1. Mg5 Y1 (Cmmm, No. 65): hybrid DFT (HSE06) calculated band gap 0.0 eV
2. Ag1 Ga1 S1 Se1 (P-4m2, No. 115), SL with (m, n) = (2, 2): DFT (PBEsol) (remark: doubtful: the gap is so narrow that the bands may be crossed or inverted) calculated band gap 0.1 eV [observed: Ag1 Ga1 S1 Se1 (alloy, I-42d): band gap 2.33 eV (nanostructure, UV-vis absorption edge extrapolation)]